DFT results

| crystal | space group | system | experiment | functional | remark | cell volume per atom [Å³ per atom] |
|---|---|---|---|---|---|---|
| IrCo3TaNb | R3m | - | - | HSE12 | doubtful: it relaxed to a cell whose proportions differ from the given one's by over 8% | 14 |
| AlZnAgSe3 | Cm | Cm order with 57% unlike pairs | - | r²SCAN | - | 24 |
| Sc2GaN3 | Cmcm | +1.5% biaxial strain in the (100) plane | - | r²SCAN | - | 13 |
| Co3PtPdNi7 | Fmmm | - | - | r²SCAN | - | 12 |
| Al3PAs2 | P-3m1 | - | - | rMS-RPBEl | - | 18 |
| C16H8Br8GaS4Se8 | C2/c | +0.5% uniaxial strain along [001] | unstrained C16H8Br8GaS4Se8 (C2/c): volume = 19.03 Å³/atom (293 K, diffraction) | rVV10 | - | 19 |
| PbN3I | P21/m | - | - | r²SCAN | - | 21 |
| VPSe | Immm | - | - | PET-OMat-S (machine-learned potential) | - | 15 |